Q: What does TASK give for AsGaInSb in Cm (+3% isotropic strain within the (010) plane) (remark: doubtful: the gap is so narrow that the bands may be crossed or inverted)?
A: The calculated direct band gap is 0.368 eV.

Q: What does PBEsol give for rock-salt zirconium(III) nitride?
A: The electronic density of states near the Fermi level (within about 0.2 eV) is 0.335 states/eV per atom and the Fermi velocity averaged over the Fermi surface is 10.17 10⁵ m/s.

Task: estimate the MACE-MPA-0 (machine-learned potential) result for MoO$_{6}$Sr$_{2}$Ti in P4/mmm.
Answer: volume 12.9 A^3/atom

Task: estimate the PBE result for IrRuCo2 in P4/mmm (on the lattice of TaRuCo2).
Answer: mean nearest-neighbor separation 2.635 Å and mean distance d$_{avg}$ of the 12 nearest atoms from the Ir site 2.638 Å

Q: What does PBE give for cesium thallium trichloride in Pm-3m?
A: The volume is 34.8 A^3/atom.

Q: What does PBEsol give for RuTeTi in F-43m (cell parameters taken from TiFeTe)?
A: The electron effective mass m* is 0.55 mₑ.

Task: estimate the LDA result for GeSi$_{3}$W$_{2}$ in Cm (+2% strain applied along the [001] axis).
Answer: electronic density of states near the Fermi level (within about 0.2 eV) 0.127 states/eV per atom

Task: estimate the PBE+U result for Rb2MnNiF8 in P21/c.
Answer: lattice parameter a 6.334 Å, unit cell dimension b 7.760 Å, lattice parameter c 7.773 Å and β angle of the conventional unit cell 92.60 deg

Task: estimate the SevenNet-0 (machine-learned potential) result for NiZnNI in R3m (remark: without LO-TO splitting).
Answer: maximum zone-center phonon frequency (no LO-TO splitting) 310 1/cm

Task: estimate the SevenNet-l3i5 (machine-learned potential) result for AuCu$_{2}$Sn in Ama2 (remark: doubtful: it relaxed to a cell whose proportions differ from the given one's by over 8%).
Answer: volume 16.8 A^3/atom

Task: estimate the PBEsol result for CdMgTe$_{2}$ in P-4m2.
Answer: volume 33.8 A^3/atom

Q: What does PET-OMAD-S (machine-learned potential) give for rutile titanium(IV) oxide?
A: The volume is 10.3 A^3/atom.
Experiment gives it a volume of 10.41 Å³/atom (diffraction).

Q: What does LDA give for GeSiN2O in Cm (remark: doubtful: it includes the strain energy of another functional's geometry)?
A: The enthalpy of formation is -1.41 eV/atom.

Q: What does PBEsol give for TiMo2SnSe8 in C2/m (-3% uniaxial strain along [001], other dimensions held)?
A: The mean nearest-neighbor separation is 2.537 Å, the shortest Sn–neighbor distance in the first coordination shell is 2.718 Å and the maximum distance from Sn to its first-shell neighbors is 2.724 Å.

Q: What does MACE-MPA-0 (machine-learned potential) give for Ti2Si3C5 in P3m1 (+2.4% uniaxial strain along [1-100], other dimensions held)?
A: The strain energy E$_{s}$ is 6.759 meV/atom and the uniaxial stress (tension positive) is 7.580 GPa.

Q: What does revTPSS give for RuPd2Ni3Si3 in Amm2?
A: The electronic density of states near the Fermi level (within about 0.2 eV) is 0.465 states/eV per atom.

Q: What does PBEsol give for ZrSi in Cmmm?
A: The electronic density of states near the Fermi level (within about 0.2 eV) is 0.470 states/eV per atom.

Q: What does AM05 give for CuAu-type InMg?
A: The electronic density of states near the Fermi level (within about 0.2 eV) is 0.391 states/eV per atom and the Fermi velocity averaged over the Fermi surface is 13.15 10⁵ m/s.

Q: What does PBE0@PBE give for K$_{3}$O$_{8}$Ta in I-42m (+0.8% isotropic strain within the (001) plane)?
A: The calculated band gap is 6.31 eV.

Task: estimate the r2SCAN result for NbSn$_{2}$ in Fddd.
Answer: volume 22.5 A^3/atom
Experiment gives it a volume of 22.12 Å³/atom (diffraction).

Task: estimate the PBE result for O$_{6}$SnSr$_{2}$Ti in Fm-3m (+1% isotropic strain within the (110) plane).
Answer: mass per unit volume 5.513 g/cm³, mean nearest-neighbor separation 2.153 Å, shortest O–neighbor distance in the first coordination shell 1.969 Å, maximum distance from O to its first-shell neighbors 2.075 Å and lattice strain perpendicular to the (110) planes -0.671 %

Task: estimate the r2SCAN result for La2FeO4 in I4/mmm.
Answer: magnetization M 0.51 μB/atom

Q: What does HSE06@PBE give for a 2D sheet of MoSe$_{8}$W$_{3}$?
A: The calculated band gap is 2.07 eV.

Task: estimate the SCAN result for Fe5Co2Pd2Ni in Amm2.
Answer: calculated band gap 0.00 eV